Calculated properties

We ran PET-OMAD-S+D3(BJ) (machine-learned potential) on Mg3Sb2O8 (space group R-3m) and found that its volume is 11.7 A^3/atom.
When ordered PbSe0.5Te0.5 (space group Pmm2) (ε_[010] = +1.6%, uniaxial) is calculated with hybrid DFT (HSE06), the theoretical E_g (direct) is 0.854 eV, the strain energy E_s is 2.628 meV/atom and the uniaxial tensile stress (negative in compression) is 1.568 GPa. Experiment gives unstrained PbSe0.5Te0.5 (alloy, Fm-3m) a band gap of 0.3 eV (300 K, optical gap).
We ran r2SCAN+rVV10 on ordered Ba0.5Ca0.5Zn0.5Cd0.5 (space group F-43m) and found that its volume is 30.8 A^3/atom.
We ran r2SCAN+SOC on ordered Sc2P0.5As0.5Bi (space group P2/m) and found that its DOS within ~0.4 eV of E_F is 0.291 states/eV per atom.
When SnCaCl4 (space group C2/m) is calculated with DFT (LDA), the incompressibility is 24 GPa.
When In3AuAs2Te2 (space group P-4m2) (with the lattice vectors of AgIn3As2Te2) is calculated with optB86b-vdW, the theoretical VBM–CBM gap is 0.00 eV.
When NbGe2 (niobium digermanide) (space group I4/mmm) is calculated with BEEF-vdW (remark: without LO-TO splitting), the highest optical phonon frequency at Γ is 211 1/cm.
We ran r2SCAN+SOC on ordered TaSi0.5Ge0.5 (space group P2/m) and found that its DOS within ~0.2 eV of E_F is 0.386 states/eV per atom and its average band velocity magnitude at E_F is 7.836 10⁵ m/s.
We ran DFT (r2SCAN) on hR24-tungsten triboride and found that its intrinsic resistivity at 300 K is 15.0 uOhm cm.
We ran DFT (r2SCAN) on GaAl3SiO8 (space group Cm) and found that its ε_s is 9.0.
We ran DFT (r2SCAN) on Ca2Zn5O7 (space group R3m) and found that its mass density is 4.643 g/cc, its mean nearest-neighbor separation is 1.992 Å, its cell parameter a is 3.340 Å, its lattice constant c is 57.63 Å and its average Ca-site bond length (4 nearest neighbors) is 2.170 Å.
We ran DFT (LDA) on InPt4Y (space group F-43m) and found that its DOS within ~0.2 eV of E_F is 0.566 states/eV per atom.
We ran r2SCANh+SOC on ordered MgGe2Te0.5SSe1.5 (space group Cm) and found that its theoretical VBM–CBM gap is 0.94 eV.
We ran DFT (r2SCAN) on RuNiPd8V2 (space group C2/m) (ε_[010] = +1.6%, uniaxial) and found that its cell parameter a is 8.932 Å, its length of lattice vector b is 8.317 Å, its lattice constant c is 4.638 Å, its mass density is 10.94 g/cc, its mean nearest-neighbor separation is 2.659 Å and its smallest first-neighbour distance of palladium is 2.646 Å.
We ran EAM (force field) on TiWTa (space group Amm2) and found that its volume is 17.1 A^3/atom.
When PbCuSr2Te4 (space group P2/m) is calculated with DFT (PBEsol), the theoretical VBM–CBM gap is 0.00 eV.